compound; space group; case; lab value; functional; result
WMoB4(0 1 2) slab; Pmmn, no. 59; -; -; r2SCAN; surface energy γ 3.12 J m-2
FeRuSi2; Fm-3m; spin-orbit: if heavy; -; r2SCAN; "phonon-limited resistivity at 300 K along the most conductive direction (r2SCAN, with any spin-orbit correction) 6.01 μΩ cm; resistivity anisotropy ρ_max/ρ_min (r2SCAN, with any spin-orbit correction) 1.00; phonon-limited resistivity at 77 K from the Ziman formula (r2SCAN, including any spin-orbit correction) 0.87 μΩ cm; d ln ρe-ph/dT at T = 300 K (r2SCAN, SOC-corrected where applicable) 0.382 % per K; Drude relaxation time at 300 K (r2SCAN, with any spin-orbit correction) 45.1 fs; Drude plasma energy at the r2SCAN level, with any correction for the spin-orbit interaction 4.25 eV"
LuScBr4Cl2(1 0 0) slab; C2/m, no. 12; -; -; r²SCAN+rVV10; IP 7.63 eV
KTlBaZn2Si2Te8; P222, no. 16; -; -; HSE06; "calculated minimum direct band gap 1.93 eV; calculated band gap including spin-orbit coupling 1.67 eV; mass density 5.27 g/cc; signed distance to the hull of all other phases (positive above) 7 meV per atom"
MoTe2; P63/mmc; -; band gap = 0.83 eV (2H hexagonal); G₀W₀@r²SCAN; "G0W0 onset of fast impact ionisation for electrons 3.2 eV; one-shot GW band gap adopted for the impact-ionization rate calculation 0.80 eV; onset energy of fast impact ionization for holes (G0W0) 3.1 eV; hot-electron lifetime 15 eV above the conduction band edge (G0W0) 0.54 fs"
In4Ga4GeSiTe8; P-4, no. 81; temperature: 300; -; r²SCAN+rVV10; "max. principal κL (300 K, BTE, r2SCAN) 3.49 W/m·K; isotropic average of the lattice thermal conductivity tensor at 300 K without isotopic disorder (phonon Boltzmann equation, r2SCAN meta-GGA) 3.41 W/m·K; four-phonon contribution to the total scattering rate of heat-carrying phonons at 300 K (BTE, r2SCAN) 8.0 %; phonon mean-free-path at a normalised accumulated thermal conductivity of 0.5 at 300 K (Peierls–Boltzmann equation, r²SCAN) 136.3 nm; κL along a at 300 K (BTE, r2SCAN) 3.49 W/m·K; lattice thermal conductivity along the b axis at 300 K (BTE, r2SCAN) 3.49 W/m·K"
NaMo3Tc3Te3Se5; R3, no. 146; -; -; r²SCAN with spin-orbit coupling; "VBM spin splitting (r2SCAN) 7 meV; linear spin-splitting coefficient at the valence band maximum (r2SCAN) 0.07 eV Å; r2SCAN Rashba fraction of the VBM spin texture 0.00 %; fraction of the valence-band-edge spin texture along a single axis (r2SCAN) 100 %; overall single-axis fraction of the VBM spin texture (r2SCAN) 100 %"
tungsten(IV) oxide; R3m, no. 160; -; -; r²SCAN+rVV10; "elastic shear modulus 71 GPa; modulus of elasticity 178 GPa"